DFT results

LDA gives BeZnTe2 (space group I-42d, no. 122) a volume per atom of 24.2 Å^3/atom.

HSE06 predicts that BaAu2Bi2 (space group P21/m, no. 11) has a calculated bandgap energy of 0.00 eV.

HSE06 predicts that Ta6O (space group C2/m) (at 20 GPa) has a calculated bandgap energy of 0.00 eV.

MACE-MPA-0 (machine-learned potential) gives MoCuAl4 (space group P4/mmm, no. 123) (remark: doubtful: it relaxed to a cell whose proportions differ from the given one's by over 8%; without LO-TO splitting) a maximum zone-center phonon frequency (no LO-TO splitting) of 283 cm^-1.

r2SCAN+SOC gives Pt3P2 (space group P-4m2, no. 115) a heat of formation of -0.25 eV/atom.

optB88-vdW predicts that ordered GeS0.6Te0.4 (space group C2/m, no. 12) has a heat of formation of -0.27 eV/atom.

rSCAN gives YSc2 (space group R-3m, no. 166) a heat of formation of 0.05 eV/atom.

r2SCAN+rVV10+SOC gives Pb2Zn3STe4 (space group R3m, no. 160) a volume per atom of 31.9 Å^3/atom.

HSE06 gives Sc2InAlN4 (space group R-3m, no. 166) (-1% uniaxial strain along [0001]) a calculated bandgap energy of 2.57 eV.

PBEsol predicts that CuScO2 (copper scandium oxide) (space group Pna21, no. 33) (on the lattice of CuGaO2) has a calculated bandgap energy of 1.14 eV. In the lab, unstrained CuScO2 (3-layer polytype, R-3m) shows an optical gap of 3.88 eV (powder, UV-vis absorption spectra).

r2SCAN predicts that Mg4Au4GaSn3 (space group P-43m) (on the lattice of Mg4Au4Al3Ga) has a softest optical mode frequency at q = 0 (negative if unstable) of 69.75 cm^-1.

HSE06 gives Cs2KAsF6 (space group Fm-3m, no. 225) a ρ_calc of 4.064 g/cc, a mean nearest-neighbour (NN) spacing of 2.360 angstrom, a lattice parameter a of 9.311 angstrom and a mean distance d_avg of the 6 nearest atoms from the K site of 2.598 angstrom.

MACE-MPA-0 (machine-learned potential) gives ordered Ba0.25Sr0.75Te (space group P4/mmm, no. 123) (remark: without LO-TO splitting) a maximum zone-center phonon frequency (no LO-TO splitting) of 126 cm^-1.

PET-OMAD-S (machine-learned potential) gives Ti3MoC2N2 (space group P4mm) (remark: without LO-TO splitting) a maximum zone-center phonon frequency (no LO-TO splitting) of 672 cm^-1.

PBEsol predicts that Mo2InGaO6 (space group Pm, no. 6) has a N(E) within ~0.2 eV of E_F of 0.340 states/eV per atom and a largest local magnetic moment (spin contribution) of 1.298 μB.

PBEsol gives CaMgSe2 (space group C2/m, no. 12) an effective mass of electrons of 0.23 mₑ.